Simulation summary

Compound & Method & V/N [Å^3/atom] & expt. \\
\hline
2H-Se2W & r2SCAN+rVV10 & 20.7 & volume 20.15 Å³/atom (diffraction) \\